Computed values

## zinc-blende AlP [F-43m], carriers: holes
HSE06 results
mh* in the lightest direction (HSE06): 0.69 m_0
largest principal hole effective mass (HSE06): 0.69 m_0
assured DOS mass md* for holes from HSE06: 1.58 m_0
valence band complexity factor Nv*K* from HSE06: 3.5
assured p-type complexity factor at the HSE06 level: 3.5
smallest HSE06-calculated vertical energy distance from the hole band to the next band near the VB edge: 0.00 eV

## hexagonal Mn₃Sn [P6₃/mmc]
r2SCAN results
B0: 76 GPa
lab value: bulk modulus = 64.5 GPa (hexagonal kagome, antiferromagnetic, single crystal, 300 K, resonant ultrasound spectroscopy)

## Ba2Cu2HfSe5 [C2/m]
r2SCANh results
magnetization M: 0.00 μB per atom

## Zr₃Ge [P4₂/n], (110)-oriented surface, slab: large
the study of adsorption in HSE06+D4 (starting from r2SCAN's structures) results
ΔE_ads of O (HSE06-D4): -2.817 eV

## La2GdO3 [P-3m1]
r2SCAN+rVV10 results
B0: 141 GPa

## Sr₃N₂ [Ia3̄], (110)-oriented surface
r2SCAN results
remark: may be polar
surface formation energy: 0.71 J/m²

## SrNi₂As₂ [I4/mmm]
r2SCAN results
B0: 66 GPa

## Ti₁₂SnSb₃ [Pmmm]
r2SCAN results
ΔHf: -0.42 eV atom⁻¹

## spinel CuIn₅S₈
r2SCAN+rVV10 results
D_calc: 4.87 g/cm^3
energy above the lowest-energy combination of other phases: -15 meV atom⁻¹
cohesive energy per atom: 3.75 eV atom⁻¹
lab value: Cu0.5In2.5S4 (alloy, spinel, Fd-3m): density = 4.85 g/cm³ (X-ray density)

## AsTeS₅ [P1]
HSE06 results
calculated VBM–CBM gap: 2.30 eV

## ordered Sr₀.₅Ca₀.₅O [I4₁/amd]
HSE06 results
calculated minimum vertical gap between the valence and conduction bands: 5.02 eV

## SrAcZn2 [Fm-3m]
r2SCAN results
shear modulus: 24 GPa
elastic modulus (E): 60 GPa

## BaCaTi₂O₆ [Fm3̄m]
r2SCAN results
D_calc: 5.06 g/cm^3
energy above the lowest-energy combination of other phases: 57 meV atom⁻¹
cohesive energy per atom: 6.42 eV atom⁻¹

## HgZn₂Te₃ [Cc]
HSE06 results
magnetization M: 0.00 μB per atom

## Sc₂O₃ [R3̄]
NEVPT2 results
E(⁴T_2) of Cr³⁺: 2.325 eV
Cr³⁺ ⁴T1(F) band energy: 3.36 eV

## CaB₂C₂ [I4/mcm]
r2SCAN results
electron density-of-states effective mass: 1.05 m_0
DOS effective mass md* for holes: 1.74 m_0
smallest splitting between the lowest and next conduction bands near the conduction band minimum: 2.81 eV
smallest principal value of the conduction-band effective mass tensor: 0.59 m_0
largest principal value of the conduction-band effective mass tensor: 0.61 m_0
abs(Ec↑ − Ec↓): 0.00 eV

## Ag₃NbSe₄ [P4̄3m]
r2SCAN results
formation energy E_f of the most favorable swap defect between two different elements: 2.85 eV

## NiPtO₂ [R3̄m], pH: 0
r2SCAN results
r²SCAN hydrogen adsorption potential: 0.82 V
electrosorption valency γ_H calculated with the r2SCAN functional: 0.70

## Sc₂TaC₃ [Immm], (103)-oriented surface
r2SCAN results
E_vac − EF: 4.46 eV

## MnPtSb6 [C2/m]
r2SCAN results
site magnetic moment (max.): 3.41 μB
spontaneous magnetization: 0.00 T
magnitude of the spin polarization at the Fermi level: 0.00 %
lowest energy among non-FM spin configurations, referenced to FM: -121 meV per magnetic atom

## Er₅NiS₄ [I4/m]
r2SCAN results
ΔHf: -1.88 eV atom⁻¹

## Hg₄BeSe₅ [I4̄], point defect Neᵢ
r2SCAN+rVV10 results
binding energy of a single interstitial Ne atom: -0.58 eV
volume change on inserting one Ne atom: 7.3 Å³
M_tot(host cell + one Ne atom) − M_tot(host cell): 0.00 μB

## TmMn₂O₆ [P3̄1m]
r2SCAN+U results
D_calc: 6.30 g/cm^3
energy above the lowest-energy combination of other phases: 87 meV atom⁻¹
total DOS at the Fermi energy: 0.72 per eV per atom

## SrCu₂Al₉ [I4₁/amd], (100)-oriented surface
r2SCAN results
surface formation energy: 0.87 J/m²

## ordered Zr₀.₅Ti₀.₅C [R3̄m]
PBEsol results
shear modulus: 173 GPa
elastic modulus (E): 421 GPa

## TaFeIr₂ [P4/mmm], point defect V_Fe×
r2SCAN results
M_tot(with vacancy) − M_tot(pristine): 2.77 μB

## Li3La4Bi8 [P-4m2]
r2SCAN+rVV10 results
ΔHf: -0.86 eV atom⁻¹

## Co₄Pt [I4/m]
r2SCAN+rVV10 results
site magnetic moment (max.): 2.03 μB
spontaneous magnetization: 1.59 T
magnitude of the spin polarization at the Fermi level: 73 %
lowest energy among non-FM spin configurations, referenced to FM: 104 meV per magnetic atom

## Ag₂PbZnTe₃S [Cm]
r2SCAN+rVV10 results
B0: 48 GPa

## Cd₄OS₃ [Pmn2₁], point defect C_O
the study of a defect (r2SCAN, against HSE06's band edges, with one trapped carrier's self-interaction removed) results
E_f(defect) at EF = (EV + EC)/2 for the most favorable chemical potentials: 2.69 eV

## CaMg₆Hf(BO₃)₆ [R3̄], point defect Oᵢ
r2SCAN results
binding energy of a single interstitial O atom: -0.75 eV
volume change on inserting one O atom: -6.0 Å³
M_tot(host cell + one O atom) − M_tot(host cell): 0.00 μB

## ZnBeGe2N4 [I-4]
r2SCAN results
calculated minimum vertical gap between the valence and conduction bands: 2.84 eV